Calculated properties

(11-20)-oriented WC-type MoP surface, slab thickness = 11.2 Å / PBE / WF 4.55 eV
(100)-oriented CoFeN surface (space group Pmn21), slab thickness = 4.2 Å / LDA / WF 4.33 eV
Bi2S3, P atom occupying a S lattice site (3-fold site) in a sheet, P doping level: 16.7% / LDA (remark: doubtful) / WF 6.44 eV
AuCuSn2 (space group P-3m1), (11-20) surface, 6.3 Å film / PBEsol / WF 4.43 eV
trigonal Te (space group P3121), (0001) surface, 15.9 Å film / LDA / WF 4.64 eV; vs experiment: Te (P3121): work function 4.95 eV
(010)-oriented TaHfSi surface (space group Ima2), slab thickness = 9.5 Å / PBE / WF 3.49 eV
NbSiAs, (100) thin film, ~10 Å thick, outermost As replaced by Ge / r2SCAN / WF 4.52 eV
TiCoCuAl (space group Pmm2), (110) surface, 4.4 Å film / r2SCAN / WF 4.58 eV